First-principles data

[hybrid DFT (HSE06)] CsBeAs in P4/nmm (remark: doubtful: it includes the strain energy of another functional's geometry): E_form = -0.4 eV atom⁻¹
[GW (G₀W₀@HSE06)] LiAlSe2 in I-42d: theoretical electronic band gap = 4.8 eV; vs observed: LiAlSe2 (Pna21): band gap 3.6 eV (powder, optical band gap)
[DFT (r2SCAN)] ZrTi2CuN in P4/mmm: volume per atom = 15 Å^3/atom
[MACE-MPA-0 (machine-learned potential)] Au1 Mg1 O2 in C2/m, no. 12 (remark: without LO-TO splitting): highest Γ-point phonon frequency = 576 cm⁻¹
[DD-PBE0] Au1 La1 Se2 in C2/m, no. 12: theoretical electronic band gap = 1.9 eV
[DFT-PBEsol] Nb2 Si2 W1 in P4/mbm, no. 127: volume per atom = 15 Å^3/atom
[hybrid DFT (HSE06)] In1 Ir1 Rh1 Ta1 in I4̄m2, no. 119, on the lattice of ZrIrRhIn: N(E) within ~0.2 eV of E_F = 0.265 states/eV per atom, mean Fermi velocity ⟨v_F⟩ = 3.496 10⁵ m/s
[M05-2X] Al3 As3 Ga1 P1 in Amm2, no. 38, +1.5% biaxial strain in the (001) plane: theoretical min. direct gap = 3.872 eV